Computed values

magnesium boron nitride (Mg3BN3) (P4/mmm), -1% (001) biaxial strain | PET-OMat-S (machine-learned potential) | energy relative to the unstrained cell: 1.699 meV/atom | mean in-plane stress, positive in tension: -2.537 GPa
AlBN2 (Pmn21), at 8 GPa | PBEsol (remark: without LO-TO splitting) | highest zone-center phonon: 1023 cm-1
CsKRbIrH6 (F-43m) | HSE06 | formation energy: -0.41 eV/atom
GaAl2P2As (I-4m2), +3% (001) biaxial strain | HSE06 | calculated band gap: 1.90 eV
Cs2LiRhBr6 (cesium lithium rhodium bromide) (P-3m1) | HSE06 | formation energy: -1.47 eV/atom
Cd2Hg2ZnS5 (cadmium mercury zinc sulfide) (R3m), -0.75% (0001) biaxial strain | PBEsol | calculated smallest direct gap: 0.173 eV
YAgS2 (yttrium silver sulfide) (P2/m) | r2SCAN+D3(BJ) (remark: doubtful: it includes the strain energy of another functional's geometry) | formation energy: -1.63 eV/atom
chromium disilicide (CrSi2) (P4/mmm) | HSE06 (remark: not the ground state) | volume: 13.5 Å³/atom [experimental value: CrSi2 (P6422): volume 12.02 Å³/atom (diffraction)]